DFT results

[HSE06] TiSnSe4, two-dimensional crystal (remark: doubtful: this k-mesh is coarse for a metal): work function = 5.77 eV
[PBE] Cs2Sn2Br3I3 (Pmmm), +1.5% biaxial strain in the (001) plane, other dimensions held: direction-averaged in-plane stress σ_ip (positive for tension) = 0.637 GPa
[HSE06] YScBN3 (P3m1): computed direct gap E_g,dir = 2.348 eV
[PBEsol] KLi3GeO4 (P-1), -1% biaxial strain in the (001) plane: unit-cell parameter a = 5.426 Å, cell length b = 5.923 Å, c = 6.755 Å, density = 3.289 g/cm3, nearest-neighbor distance averaged over all atoms = 1.920 Å, distance from germanium to the closest atom in its first coordination shell = 1.766 Å
[rev-vdW-DF2] ZnSnO3 (R3m), -1.2% biaxial strain in the (0001) plane: strain perpendicular to the (0001) plane = 2.224 %
[PBEsol] ferroelectric lithium niobate (R3c): mean atomic volume = 10.6 Å³/atom; vs expt.: volume 10.62 Å³/atom (diffraction)
[PBE] CaBaTi2O6 (P4/mmm): computed direct gap E_g,dir = 2.045 eV
[SevenNet-l3i5 (machine-learned potential)] TiAlSb2 (P-4m2): elastic modulus C44 = 13.42 GPa, Poisson's ratio from the Hill-averaged bulk and shear moduli = 0.409, aggregate compressional wave velocity V_P = 3.755 km s⁻¹, transverse wave speed c_T in a polycrystalline solid = 1.471 km s⁻¹, elastic-constant Debye temperature T_D = 158.1 K